First-principles data

- Zr2Si [I4/mcm], Mn substituting for Zr, 1 in 16: GGA-PBEsol lattice parameter a 6.488 Å, c 5.259 Å, average nearest-neighbor distance at the 15-coordinate dopant site 3.130 Å, relative variation of the volume per atom -2.146 %
- Ge1 Sn1 Te2 [#8]: r²SCAN lattice parameter a 7.912 Å, length of lattice vector b 4.331 Å, c 28.53 Å
- Tl2SeI4 [I4/mmm]: HSE lattice parameter a 8.160 Å, c 9.174 Å, calculated density 5.412 g cm⁻³, ⟨dNN⟩ 3.050 Å, minimum atomic pair distance r_min 2.796 Å
- Ti3Pt [Pm-3n], Fe substituting for Ti, 1 in 24: GGA-PBEsol lattice parameter a 4.961 Å, average nearest-neighbor distance at the 14-coordinate dopant site 2.846 Å, relative variation of the volume per atom -1.265 %
- As1 Sc4 Te3 [#65], nickel substituting for arsenic, 1 in 4: r²SCAN lattice parameter a 8.256 Å, length of lattice vector b 11.61 Å, c 4.062 Å, average nearest-neighbor distance at the 6-coordinate dopant site 2.493 Å, relative variation of the volume per atom 0.075 %
- Sr3Mg4Y [P4/mmm]: r²SCAN lattice parameter a 4.063 Å, c 16.59 Å
- Ge3 O8 Sn1 [#10]: r²SCAN lattice parameter a 4.485 Å, length of lattice vector b 2.958 Å, c 9.020 Å
- C1 N4 Si2 [#41], germanium substituting for carbon, 1 in 4: HSE lattice parameter a 5.483 Å, length of lattice vector b 13.88 Å, c 4.861 Å, average nearest-neighbor distance at the 2-coordinate dopant site 1.640 Å, relative variation of the volume per atom -1.741 %
- Sr4SnO6 [R-3c], Ge substituting for Sn, 1 in 4: HSE lattice parameter a 9.836 Å, c 11.97 Å, average nearest-neighbor distance at the 6-coordinate dopant site 1.958 Å, relative variation of the volume per atom -1.490 %
- ScCuOS [R-3m], N substituting for O, 1 in 8: r²SCAN lattice parameter a 3.619 Å, c 29.07 Å, average nearest-neighbor distance at the 4-coordinate dopant site 2.086 Å, relative variation of the volume per atom 0.986 %
- SrSc2O4 [Cmcm], K substituting for Sr, 1 in 6: r²SCAN lattice parameter a 3.163 Å, length of lattice vector b 10.46 Å, c 10.70 Å, average nearest-neighbor distance at the 6-coordinate dopant site 2.613 Å, relative variation of the volume per atom 0.554 %
- Be1 Si1 Te4 Tl2 [#121]: HSE lattice parameter a 8.547 Å, c 6.588 Å, calculated density 6.599 g cm⁻³, ⟨dNN⟩ 2.698 Å, minimum atomic pair distance r_min 2.494 Å
- Ag1 Ca2 N1 Rh1 [#123], cadmium substituting for calcium, 1 in 12: r²SCAN lattice parameter a 5.007 Å, c 3.785 Å, average nearest-neighbor distance at the 2-coordinate dopant site 2.571 Å, relative variation of the volume per atom -0.849 %
- As2 Cs3 Cu2 Rb1 [#6]: r²SCAN lattice parameter a 6.429 Å, length of lattice vector b 6.406 Å, c 7.122 Å
- CuAu-ordered copper indium disulfide [#115]: r²SCAN lattice parameter a 3.933 Å, c 5.487 Å, calculated density 4.745 g cm⁻³, ⟨dNN⟩ 2.357 Å, average distance from S to its 4 nearest neighbors 2.401 Å; vs lab value: a = 3.932, c = 5.498 Å (single crystal, single-crystal X-ray diffraction); CuInS2 (chalcopyrite, I-42d): density 4.75 g/cm³
- V3Co [Pm-3n], Sb substituting for Co, 1 in 8: r²SCAN lattice parameter a 4.657 Å, average nearest-neighbor distance at the 12-coordinate dopant site 2.688 Å, relative variation of the volume per atom 2.725 %